DFT results

We ran LAK on trigonal Ba4B2O6BrCl (P3m1, trigonal) (remark: doubtful: it includes the strain energy of another functional's geometry) and found that its formation energy referenced to the P-3m1 phases of Ba2BO3Br and Ba2BO3Cl is 2.206 meV per atom. We ran DFT (r2SCAN) on rhombohedral aluminium monoxycarbide (Al2CO) (R-3m, rhombohedral) and found that its wavenumber of the lowest-lying optical phonon at the Brillouin zone centre (negative if imaginary) is 154.5 cm-1. We ran hybrid DFT (HSE06) on rhombohedral Hg3CdMgTe5 (R3m, rhombohedral) and found that its calculated bandgap energy is 0.6 eV. We ran PBEsol+D3(BJ) on cubic silicon(IV) bromide (SiBr4) (I-43m, cubic) and found that its volume is 36 Å³/atom. When SiBr4 (P21/c) is measured, the volume is 33.91 Å³/atom (147 K, diffraction). We ran DFT (r2SCAN) on Ti2Si2TeSe (P4mm) (remark: doubtful: it relaxed to a cell whose proportions differ from the given one's by over 8%; without LO-TO splitting) and found that its maximum zone-center phonon frequency (no LO-TO splitting) is 388 cm-1. When orthorhombic Co4La2Ge3As (Amm2, orthorhombic) is calculated with DFT (r2SCAN), the total magnetic moment per atom is 0.4 μB per atom. We ran DFT (PBEsol) on CsYRuH6 (F-43m) and found that its directionally averaged hole effective mass (harmonic mean) is 3.178 m₀. We ran MN15-L on orthorhombic MoZrN2 (Pmmn, orthorhombic) and found that its density of states N(E) averaged over approximately EF ± 0.2 eV is 0.508 states/eV per atom.